DFT results

| compound | space group | case | theory | result | lab value |
|---|---|---|---|---|---|
| C15 LaNi2 | Fd-3m | (100) surface, no spin | r²SCAN | surface energy σ 1.07 J m⁻² | - |
| LiCrGeO₄ | P4₁22, No. 91 | - | r2SCAN+U | bulk modulus K 169 GPa | - |
| La3InO6 | Cmc21 | - | an optimally tuned hybrid (PBE-based) | tuned percentage of short-range HF exchange 23.5 %; WF spread Ω for the orbital used to tune the hybrid 1.70 Å² | - |
| CoB | Cmcm, No. 63 | - | r²SCAN | V/N 7.6 A^3/atom | CoB (Pnma): volume 7.86 Å³/atom (diffraction) |